At the PET-OMat-S (machine-learned potential) level, WV₃O₈ (Cmmm) shows a volume of 11.0 Å³ per atom.
According to HSE12, C₇H₈Te (P2₁) (same cell size and shape as C₇H₈Se) has a calculated band gap of 3.81 eV.
At the OFR2 level, Ti3Sn (Cmcm) (at 4 GPa) shows a volume of 17.0 Å³ per atom.
According to WC, Ba₆SnO₈ (Fm3̄m) has a volume of 20.7 Å³ per atom.
According to SG4, C₇H₃ClN₂O₂ (P1̄) (+1.6% [010] uniaxial strain, lateral dimensions fixed) has a calculated band gap of 2.71 eV.
At the hybrid DFT (HSE06) level, CuInTe₂ (Pmn2₁) ((001) plane strained biaxially by +3%) shows a calculated smallest direct gap of 0.438 eV, an energy relative to the unstrained cell of 8.940 meV/atom and a mean in-plane stress, positive in tension of 1.514 GPa. As measured, unstrained CuInTe2 (I-42d) has a band gap of 0.98 eV.
At the DFT (LDA) level, C₁₆H₄F₆P₂O₂ (P1̄) (remark: doubtful) shows a hole mass (harmonic mean over directions) of 2.775 m_e.
According to GAM, Fe2NiPd (P4/nmm) has a density of states within about 0.2 eV of the Fermi level of 0.775 states/eV per atom, a spin polarisation near the Fermi level of -62.15 % and a largest spin moment on one atom of 2.985 μB.